First-principles data

H2 Mg4 O5 (space group P-3m1, No. 164) (+1.5% uniaxial strain along [1-100], other dimensions held) was studied in PBE+D3(BJ), where its mean distance to the nearest neighbour equals 1.697 Å, its shortest distance from Mg to its first shell of neighbours equals 2.053 Å and its longest distance from Mg to its first shell of neighbours equals 2.158 Å.
Within vdW-DF-cx, Fe4 Mn1 Ni3 Pt2 (space group Pm, No. 6) (remark: doubtful: it includes the strain energy of another functional's geometry) is found to have a formation energy of -0.07 eV/atom.
Al3 As2 P1 (space group P3m1, No. 156) (+1.5% biaxial strain in the (0001) plane) was studied in GGA-PBEsol, where its lowest optical phonon at the zone centre (negative if imaginary) equals 66.38 cm⁻¹ and its mean electronic relative permittivity equals 9.221.
In the lab, unstrained LiF (NaCl structure, Fm-3m) shows a band gap of 13.6 eV. rock-salt LiF (-0.5% biaxial strain in the (001) plane) was studied in GW (G0W0 from PBE), where its calculated smallest direct gap equals 13.35 eV.
Pd2Ni2GeSi3 (space group Pm) was studied in AM05, where its formation energy equals -0.53 eV/atom.
C3 Si2 Sn1 (space group Cmc2<sub>1</sub>, No. 36) was studied in PET-OMAD-S (machine-learned potential), where its volume equals 11.9 Å³/atom.
Ba1 Si2 Zr1 (space group Amm2, No. 38) was studied in r2SCAN meta-GGA, where its density of states at the Fermi level equals 0.589 states/eV per atom and its mean Fermi velocity equals 3.390 10⁵ m/s.
Within PBE0@PBE, Cd3 Mg3 S5 Te1 (space group P3m1, No. 156) is found to have a calculated smallest direct gap of 1.699 eV.
AlGaNP (space group Pm) (+2.25% shear strain between [001] and [100]) was studied in GGA-PBE, where its energy relative to the unstrained cell equals 1.263 meV/atom and its shear stress equals 1.139 GPa.
Within PET-OMAD-S (machine-learned potential), ordered CsCl<sub>0.5</sub>Br<sub>0.5</sub> (space group P4mm, No. 99) (-1% biaxial strain in the (001) plane) is found to have an energy relative to the unstrained cell of 0.843 meV/atom and a mean in-plane stress, positive in tension of -0.381 GPa.
Within GGA-PBE, TiTaRu2Si4 (space group P2/m) (on the lattice of TiTaNi2Si4) is found to have a mean distance to the nearest neighbour of 2.486 Å and a mean distance from the Ru site to its 6 nearest neighbours of 2.490 Å.
When Tl (P63/mmc) is measured, the shear modulus is 5.3 GPa (single crystal, Hill average of measured single-crystal constants), the Young's modulus is 8 GPa (298 K), the C11 is 40.8 GPa (single crystal, 300 K, ultrasonic pulse-echo), the C12 is 35.4 GPa (alpha, hcp, single crystal, 295 K, adiabatic) and the C13 is 29 GPa (single crystal, 300 K, ultrasonic pulse-echo). hcp Tl was studied in GGA-PBE, where its density of states within about 0.2 eV of the Fermi level equals 0.442 states/eV per atom, its shear modulus (Hill average) equals 5.14 GPa, its Young's modulus (Hill average) equals 14.51 GPa, its elastic constant C11 equals 29.92 GPa, its elastic constant C12 equals 25.45 GPa and its elastic constant C13 equals 22.16 GPa.
Sn2GeSe6 (space group P-31m) was studied in TASK, where its electron effective mass equals 0.38 m_e.
Within GGA-PBE, SnSiO4 (space group P2) (remark: doubtful) is found to have a hole mass (harmonic mean over directions) of 5.438 m_e.
fcc Ni (spins alternating (001) planes) was studied in GGA-PBE (remark: doubtful: the average over energy may be far from the value at the Fermi level itself, and can even change the other way), where its density of states within about 0.4 eV of the Fermi level equals 2.114 states/eV per atom.
ordered W<sub>0.5</sub>Mo<sub>0.5</sub>O<sub>3</sub> (space group P4/mmm, No. 123) was studied in GGA-PBEsol, where its lattice constant a equals 3.794 Å, its lattice constant c equals 7.588 Å, its density equals 5.713 g/cm³ and its mean distance to the nearest neighbour equals 1.896 Å.
Within PBE+D3(BJ), ordered W<sub>0.5</sub>Mo<sub>0.5</sub>S<sub>2</sub> (space group Pm, No. 6) (-0.5% biaxial strain in the (001) plane) is found to have a hole mass (harmonic mean over directions) of 0.692 m_e, an energy relative to the unstrained cell of 0.887 meV/atom and a mean in-plane stress, positive in tension of -1.486 GPa.
When unstrained Mn1 Nb1 Si1 (P-62m) is measured, a = 6.416, c = 3.553 Å (diffraction). Mn1 Nb1 Si1 (space group P-62m, No. 189) (-1.5% biaxial strain in the (0001) plane) was studied in GGA-PBEsol, where its lattice constant a equals 6.270 Å, its lattice constant c equals 3.510 Å, its density equals 7.334 g/cm³, its mean distance to the nearest neighbour equals 2.431 Å, its shortest distance from Nb to its first shell of neighbours equals 2.577 Å and its longest distance from Nb to its first shell of neighbours equals 2.864 Å.
In the lab, unstrained ZnGa2Se4 (defective stannite, I-42m) shows a band gap of 2.32 eV (single crystal, 298 K, optical absorption). Within AM05, ZnGa2Se4 (space group Ama2) (-0.5% biaxial strain in the (001) plane) is found to have a calculated smallest direct gap of 0.969 eV.
ZrHf4N5 (space group I4/m) was studied in optB88-vdW, where its volume equals 11.9 Å³/atom.
Within PET-OMat-S (machine-learned potential), ordered Ta<sub>0.5</sub>Nb<sub>0.5</sub>C (space group P4/mmm, No. 123) is found to have a lowest optical phonon at the zone centre (negative if imaginary) of 165.9 cm⁻¹.
TiMo7 (space group P2/m) was studied in EAM (force field), where its shear modulus (Hill average) equals 111.5 GPa, its Young's modulus (Hill average) equals 288.9 GPa, its Poisson's ratio (Hill average) equals 0.295, its longitudinal speed of sound in a polycrystal equals 6.378 km/s, its transverse speed of sound in a polycrystal equals 3.437 km/s and its elastic Debye temperature equals 455.0 K.
Within HSEsol, Ba3TiO5 (space group I4/mcm) is found to have a calculated smallest direct gap of 4.079 eV.
Within GGA-PBE, Al1 H1 O2 (space group Pa-3, No. 205) (+2.4% uniaxial strain along [001]) is found to have a hole mass (harmonic mean over directions) of 1.089 m_e.
In experiments on Ca4Sb2O (I4/mmm), the volume is 25.53 Å³/atom (diffraction). Within PBE+D3(BJ), anti-Ruddlesden-Popper Ca<sub>4</sub>Sb<sub>2</sub>O is found to have a volume of 25.0 Å³/atom.
Within GGA-PBE, VMoS4 (space group P-6m2) is found to have a density of states within about 0.2 eV of the Fermi level of 0.291 states/eV per atom, a spin polarisation near the Fermi level of -38.21 % and a largest spin moment on one atom of 0.869 μB.
Co2GeS2Se (space group P21) (+2.4% biaxial strain in the (010) plane) was studied in DFT-LDA (remark: doubtful: the gap is so narrow that the bands may be crossed or inverted), where its calculated smallest direct gap equals 0.461 eV.
ordered InTe<sub>0.125</sub>S<sub>0.125</sub>Se<sub>0.75</sub> (space group Cm, No. 8) (-0.8% biaxial strain in the (100) plane) was studied in PBE+D3(BJ), where its calculated smallest direct gap equals 0.443 eV.
Experiment gives ZrO2 (P21/c) a volume of 11.88 Å³/atom (diffraction). Within r2SCAN meta-GGA, rutile-type ZrO<sub>2</sub> is found to have a volume of 12.9 Å³/atom.
ordered CuIn<sub>0.5</sub>Ga<sub>0.5</sub>O<sub>2</sub> (space group P-3m1, No. 164) was studied in rSCAN, where its formation energy equals -1.37 eV/atom.
L12 Fe<sub>3</sub>Ga was studied in WC, where its magnetic moment equals 1.75 μB/atom.
Within AM05, LiFe2CuO6 (space group R32) (remark: not the ground state) is found to have a calculated band gap of 0.00 eV.